crystal	space group	system	method	remark	V/N [Å³/atom]	measured
tetragonal Al$_3$CoPt$_2$	P4/mmm	-	PBEsol	-	13.3	-
tetragonal germanium(IV) selenide	I-42d	under 2 GPa pressure	PBEsol+D3(BJ)-ATM	doubtful: it relaxed to a cell whose proportions differ from the given one's by over 8%	23.1	-
tetragonal SeV$_3$	I-42m	+4.5% uniaxial deformation along [001]	PET-MAD-S 1.6 (machine-learned potential)	-	13.8	-
rhombohedral Co$_3$NiZr$_2$	R-3m	(10-10)-plane biaxial strain: -0.75%	EAM (force field)	-	13.7	-
tetragonal cesium tribromocuprate(II)	I4/mmm	+0.8% uniaxial deformation along [001]	HSE06	-	33.3	unstrained CsCuBr3 (C2221): volume = 30.98 Å³/atom (diffraction)
CaZrSeO6	P312	-	BEEF-vdW	-	13.5	-
cubic Cu$_4$NiPt$_3$Sc$_4$Sn$_4$	P-43m	(001)-plane biaxial strain: +2%	PET-OMat-S (machine-learned potential)	-	17.1	-
Pb3O4	Pbam	+1% biaxial strain in the (001) plane	HSE06	-	17.7	unstrained Pb3O4 (P42/mbc): volume = 18.20 Å³/atom (293 K, diffraction)
trigonal Ca$_2$CN$_2$H$_2$	P-3m1	-	PET-OMat-S (machine-learned potential)	-	14.1	-
tetragonal Cu$_2$GePY	I4mm	-	HISS	-	16.0	-
cubic F$_6$NbSr	Fm-3m	-	MS2	-	21.3	-
orthorhombic carborundum	Pnnm	-	GFN1-xTB (tight binding)	-	11.6	SiC (R3m): volume = 10.33 Å³/atom (diffraction)
monoclinic AgF$_6$Rb$_2$Tl	C2/m	-1% uniaxial deformation along [100]	r2SCAN	-	18.1	-
orthorhombic ordered PbSnSe$_{0.5}$S$_{1.5}$	Cmmm	-0.5% uniaxial deformation along [001]	r2SCAN	-	26.3	-
trigonal BCuTi	P-3m1	-	PBEsol	-	11.4	-
rhombohedral ordered InP$_{0.125}$As$_{0.5}$Sb$_{0.375}$	R3m	-	PET-MAD-S 1.6 (machine-learned potential)	-	30.4	-
orthorhombic I$_4$Li$_2$Mg	Cmmm	-	vdW-DF2	-	32.3	-
WCr10	C2/m	+0.5% biaxial strain in the (010) plane	PET-MAD-S 1.6 (machine-learned potential)	-	12.1	-
rhombohedral AsGa$_3$N$_2$	R3	under 3 GPa pressure	PBEsol	-	14.3	-
tetragonal Ni$_3$P$_2$	P4/mbm	under 6 GPa pressure	r2SCAN	-	11.4	-
ilmenite cadmium metastannate	-	-1% uniaxial deformation along [11-20]	HSE06	-	13.0	-
hexagonal CuLa$_3$S$_7$Zr	P6$_3$	(10-10)-plane biaxial strain: -1.2%	PET-MAD-S 1.6 (machine-learned potential)	-	23.7	-
tetragonal Nb$_3$Pt$_4$	I4/mmm	-	r2SCAN	-	16.6	-
trigonal ordered Ga$_{1.5}$Al$_{1.5}$P$_2$N	P3m1	-	PBEsol+SOC	-	16.8	-